At the M05 level, wolframite-type NiMoO₄ (remark: not the ground state) shows a highest spin magnetic moment among all atomic sites of 1.694 μ_B. In the lab, NiMoO4 (C2/m) shows an ordered moment of 1.62 μB (for Ni, 1.5 K, neutron powder diffraction). At the GGA-PBEsol level, YRh₂AlGa (space group Fmm2) shows a density of states within about 0.4 eV of the Fermi energy of 0.482 states/eV per atom, a highest Γ-point phonon frequency of the simulation cell of 363.3 cm^-1 and a mixing energy relative to YRh₂Ga₂ and YRh₂Al₂ in the I4/mmm structure of -6.711 meV per atom. At the r2SCAN meta-GGA level, rutile SnO₂ (space group P4₂/mnm) ((100)-plane biaxial strain: +1.5%) shows a lattice parameter c of 3.256 Å, a ρ_calc of 6.798 g/cm^3, an average nearest-neighbour interatomic distance of 2.062 Å, a shortest O–neighbor distance in the first coordination shell of 2.062 Å, a maximum distance from O to its first-shell neighbors of 2.085 Å and an out-of-plane strain normal to (100) of -1.919 %. As measured, unstrained SnO2 (cassiterite, P42/mnm) has a density of 7 g/cm³ (synthetic). As measured, unstrained SnO2 (rutile, P42/mnm) has a = 4.737, c = 3.186 Å (298 K). At the r2SCAN meta-GGA level, Si4CGe3 (space group Amm2) (at 6 GPa) shows a maximum distance from Si to its first-shell neighbors of 2.323 Å and a relative volume change of -5.436 %. At the r2SCAN meta-GGA level, Al₅P₂As₃ (space group I4̄m2) shows a S-wave velocity of the polycrystalline material of 3.868 km s⁻¹ and a Debye temperature from elastic constants of 457.5 K. At the r2SCAN meta-GGA level, Ta2VPd9 (space group P-3m1) shows a ρ_calc of 12.56 g/cm^3, an average nearest-neighbour interatomic distance of 2.755 Å, a cell parameter a of 5.556 Å, a lattice parameter c of 6.777 Å, an average distance from V to its 12 nearest neighbors of 2.787 Å and an average distance from Ta to its 12 nearest neighbors of 2.768 Å. At the r2SCAN meta-GGA level, Sc₄AlN₅ (space group I4/m) shows a hole conductivity effective mass (directional harmonic mean) of 0.388 m0. At the HSE06 hybrid DFT level, Cs₂Li₄Br₅Cl (space group I4̄2m) (under an applied pressure of 1.5 GPa) shows a theoretical minimum direct band gap of 6.097 eV.